At the HSE06@PBE level, InGa$_5$Al$_2$N$_8$ (#8) shows a computed min. direct gap of 2.820 eV. At the DFT-PBE level, a sheet of GeBiSbSe$_4$ (remark: doubtful: the gap is so narrow that the bands may be crossed or inverted) shows a computed min. direct gap of 0.465 eV. According to DFT-HSE06, a sheet of Pb$_2$Sn$_2$I$_7$Br has a computed min. direct gap of 3.258 eV. According to DFT-r2SCAN, orthorhombic LaInO$_3$ (#62) (+2% biaxial strain in the (001) plane) has a computed min. direct gap of 3.106 eV. At the B3PW91 level, CuAlAs$_2$P$_2$ (#5) shows a computed min. direct gap of 2.273 eV. At the DFT-HSE06 level, cubic perovskite SnTiO$_3$ (on the lattice of PbTiO3) shows a computed min. direct gap of 2.078 eV. According to HSE06@PBE, K$_2$NaGaP$_2$ (#72) (-3% uniaxial strain along [010]) has a computed min. direct gap of 2.084 eV. According to GW (G0W0@PBE), CdZnSSe (#156) has a computed min. direct gap of 1.535 eV. As measured, Cd0.5Zn0.5S0.5Se0.5 (wurtzite, P63mc) has a band gap of 2.43 eV (film, 300 K, optical transmission). According to HSE06@PBE, Ca$_2$H$_3$AsO$_6$ (#189) has a computed min. direct gap of 2.896 eV. At the DFT-HSE06 level, a sheet of PtS2 shows a computed min. direct gap of 2.840 eV. According to HSEsol, LiInSnO$_4$ (#26) has a computed min. direct gap of 3.632 eV. According to PBE+D3(BJ), W$_3$MoS$_4$Se$_4$ (#8) has a computed min. direct gap of 1.284 eV. According to DFT-PBEsol, cubic SrF$_2$ (-1.2% biaxial strain in the (110) plane) has a computed min. direct gap of 6.976 eV. At the HSE06+D3(BJ)-ATM level, Sc$_5$AlN$_6$ (#187) shows a computed min. direct gap of 2.645 eV. At the PBE0 level, TiSi2O6 (C222) shows a computed min. direct gap of 6.895 eV. According to DFT (LDA), LiBiO$_3$ (#161) (on the lattice of LiNbO3) has a computed min. direct gap of 0.905 eV. In the lab, unstrained LiBiO3 (Pccn) shows an optical gap of 1.8 eV (diffuse reflectance). According to vdW-DF-cx, SnGe$_2$SiO$_8$ (#35) (+2% biaxial strain in the (001) plane) has a computed min. direct gap of 1.009 eV. According to WC, Ba$_2$SnO$_4$ (#139) has a computed min. direct gap of 2.700 eV. According to HSEsol, KBa4P3O (I4/mcm) has a computed min. direct gap of 1.986 eV. According to DFT-r2SCAN, CaHgOS (#186) has a computed min. direct gap of 1.161 eV. According to GFN1-xTB (tight binding), a sheet of WMoS$_3$Se (-0.8% uniaxial strain in its plane, at right angles to a shortest lattice vector) has a computed min. direct gap of 1.798 eV. According to HSEsol, InN (+1% biaxial strain in the (0001) plane) (remark: doubtful: the step to a band edge, which was taken from another method's bands, may not hold here) has a computed min. direct gap of 0.624 eV. In experiments on unstrained InN (wurtzite, P63mc), the band gap is 0.7 eV (298 K, approximate). According to LAK, MgLa$_2$O$_4$ (#139) (+1.6% biaxial strain in the (001) plane, other dimensions held) has a computed min. direct gap of 3.133 eV. According to DFT-r2SCAN, wolframite-type ScNbO4 (P2/c) has a computed min. direct gap of 4.027 eV. As measured, ScNbO4 (P2/c) has an optical gap of 4.8 eV (from a fit with excitons, not a Tauc plot, at room temperature, by diffuse reflectance, on a powder).